DFT results

Ba$_{4}$Ga$_{4}$SnSe$_{12}$ (barium gallium tin selenide) in P$\bar{4}$2$_{1}$c by LDA => a-axis length 13.445 angstrom, c-axis lattice parameter 6.333 angstrom [experimental value: a = 13.607, c = 6.51 Å (tetragonal)]
CdEuGeS$_{4}$ in Ama2 by HSE06+D3 (remark: in its own antiferromagnetic order) => magnetic moment per atom 0.00 μB/atom
Pb$_{3}$B$_{3}$O$_{10}$N in Pnma by r2SCAN => a-axis length 10.400 angstrom, lattice constant b 7.993 angstrom, c-axis lattice parameter 11.163 angstrom [experimental value: a = 10.348, b = 7.891, c = 11.212 Å (293 K, diffraction, on the paper's own axes)]
cubic vacancy-ordered double perovskite rubidium hexaiodotellurate(IV) by BLYP => volume 53.2 Å³ per atom
MnAl2O4 spinel in Fd-3m by B3LYP => aggregate shear modulus 87.3 GPa, polycrystalline Young's modulus E 228 GPa, ν (polycrystalline) 0.303, single-crystal elastic constant C11 270 GPa, single-crystal elastic constant C12 154 GPa, single-crystal elastic constant C13 154 GPa [experimental value: shear modulus = 88.7 GPa (single crystal, Brillouin scattering), C11 = 271.3 GPa (single crystal, Brillouin scattering), C12 = 164.8 GPa (single crystal, Brillouin scattering)]
hexaboron monoxide in R$\bar{3}$m by r2SCAN0 => bulk modulus K 247 GPa [experimental value: bulk modulus = 181 GPa]
rock-salt argentous fluoride in Fm$\bar{3}$m by revPBE (remark: without LO-TO splitting) => highest phonon wavenumber at q = 0 (without LO–TO splitting) 133 cm-1 [experimental value: zone-centre TO phonon = 5.1 THz (NaCl structure)]
chalcopyrite silver gallium ditelluride by PBE+D3 (remark: without LO-TO splitting) => highest phonon wavenumber at q = 0 (without LO–TO splitting) 202 cm-1
orthorhombic germanium disulphide by r2SCAN => cohesive energy E$_{coh}$ 3.64 eV/atom [experimental value: GeS2 (phase not stated): cohesive energy = 3.63 eV per atom (heats of formation)]
BaFe$_{2}$Se$_{3}$ (barium iron selenide) in Pnma by B3LYP (remark: in its own antiferromagnetic order) => magnetic moment per atom 0.00 μB/atom
cubic gallium(III) antimonide by r2SCAN => aggregate shear modulus 34.8 GPa, polycrystalline Young's modulus E 85.7 GPa, ν (polycrystalline) 0.233, single-crystal elastic constant C11 86.4 GPa, single-crystal elastic constant C12 37.0 GPa, single-crystal elastic constant C13 37.0 GPa [experimental value: shear modulus = 34.2 GPa (isotropic average of measured elastic constants), Young's modulus = 76 GPa (sphalerite), Poisson's ratio = 0.3 (sphalerite), C11 = 88.39 GPa (298 K, ultrasonic wave velocities), C12 = 40.4 GPa (cubic, 298 K)]
C15 lanthanum dialuminide by AM05 => enthalpy of formation -0.50 eV/atom [experimental value: formation enthalpy = -36.1 kcal/mol (298 K)]
rhombohedral dibismuth tritelluride in R$\bar{3}$m by SCAN => volume 35.8 Å³ per atom [experimental value: volume = 33.95 Å³/atom (diffraction)]
zircon-type holmium vanadate by B3LYP (remark: 4f levels left out) => computed smallest direct gap 4.78 eV [experimental value: band gap = 3.79 eV (optical absorption)]
thallium tetrathiophosphate in Pnma, structure from r2SCAN with the rVV10 vdW correction by G0W0@r2SCAN, plus r2SCAN's shift by spin-orbit coupling => computed bandgap 2.93 eV [experimental value: band gap = 2.2 eV (from P K emission and absorption edges, error 0.3 eV, X-ray emission and absorption)]
B1 yttrium(III) nitride by BEEF-vdW, with its ensemble's spread => enthalpy of formation -1.69 eV/atom [experimental value: formation enthalpy = -71.5 kcal/mol (fcc, 298 K)]